Simulation summary

We ran r2SCAN on cubic Ga2In6O8Pt (Fm-3m) and found that its density is 7.57 g/cm³, its energy above competing phases is -36 meV/atom and its cohesive energy is 4.50 eV/atom.

We ran GW (G₀W₀@r2SCAN) on mullite-type Bi2Ga4O9 (start: r²SCAN) and found that its calculated band gap is 4.82 eV. In the lab, it shows a band gap of 2.75 eV (powder).

We ran r2SCAN+U on rhombohedral Ba7Ca2Mn3Nb2O20 (R-3m) and found that its shear modulus is 44 GPa and its Young's modulus is 114 GPa.

We ran DD-r2SCANH with spin-orbit coupling on orthorhombic O2ScTl (Pmmn) and found that its excess of the least direct gap over the band gap by DD-r2SCANH is 0.00 eV.